Na3Eu(CO3)3 (Ama2): theory against experiment

Volume: experiment: 12.24 Å³/atom (diffraction) | calculated: r2SCAN meta-GGA 12.21 Å³/atom